First-principles data

- CaFeOSe (space group P21): PBE0 calculated Eg 3.66 eV [measured: CaFeOSe (orthorhombic layered, corner-shared FeSe2O2 tetrahedra, Pnma): band gap = 1.83 eV (single crystal, 300 K, single-crystal optical absorption)]
- Ca2BiSbO6 (space group R-3): r2SCAN+D3(BJ)-ATM εs 22.6
- Sr2FeO2F2 (space group I4/mmm), under uniaxial strain of -1.2% in the [110] direction: GGA-PBEsol DOS within ~0.2 eV of EF 0.329 states/eV per atom, near-EF spin polarization -71.07 %, maximum spin magnetic moment on a single atom 2.650 Bohr magnetons, energy difference ΔE with respect to the unstrained lattice 1.088 meV atom⁻¹, axial stress under uniaxial loading (tensile positive) -1.885 GPa
- NaGeCl3 (space group R3c), ε_biax = +0.75% in the (0001) plane: r²SCAN V/N 30.1 A^3/atom
- Sc2RhPt (space group P4/mmm): MACE-MPA-0 (machine-learned potential) bulk modulus K 135 GPa
- Ba2Zn4AlGaSn2 (space group Amm2): GGA-PBEsol V/N 23.1 A^3/atom
- Ba2Br5 (space group Ibam), -1.5% biaxial strain in the (001) plane: GGA-PBEsol energy difference ΔE with respect to the unstrained lattice 2.692 meV atom⁻¹, avg. in-plane stress (+ = tension) -0.951 GPa
- ZrSnTe4 (space group P2/m): LDA (VWN) (remark: doubtful) DOS within ~0.2 eV of EF 0.445 states/eV per atom
- RuNiAgAl2 (space group I4mm), ε_biax = +0.75% in the (001) plane: r²SCAN V/N 13.7 A^3/atom
- AgGaP2Se6 (space group C2): rVV10 bulk modulus K 30 GPa
- LiAlSi (space group F-43m): AM05 V/N 17.3 A^3/atom [measured: volume = 17.38 Å³/atom (diffraction)]
- InGaSeTe (space group P3m1): rVV10 (remark: without LO-TO splitting) maximum zone-center phonon frequency (no LO-TO splitting) 237 1/cm